{"formula": "hexagonal GaAl2BN4", "sg": "P-6m2", "xc": "vdW-DF2", "theoretical electronic band gap [eV]": 2.12}
{"formula": "Ce2CdSnO6", "sg": "R3", "xc": "r2SCANh", "theoretical electronic band gap [eV]": 1.46}
{"formula": "orthorhombic SrTiO3 (strontium titanium oxide)", "sg": "Amm2", "case": "under uniaxial strain of +0.8% in the [100] direction", "xc": "GW (G₀W₀@PBE)", "remark": "doubtful: the cell may not be fully relaxed", "theoretical electronic band gap [eV]": 3.36, "experiment": "unstrained SrTiO3 (Pm-3m): band gap = 3.2 eV (powder, photoelectrochemical photocurrent spectrum)"}
{"formula": "cubic Ru-Cu-Al compound RuCuAl", "sg": "F-43m", "xc": "MS2", "theoretical electronic band gap [eV]": 0.00}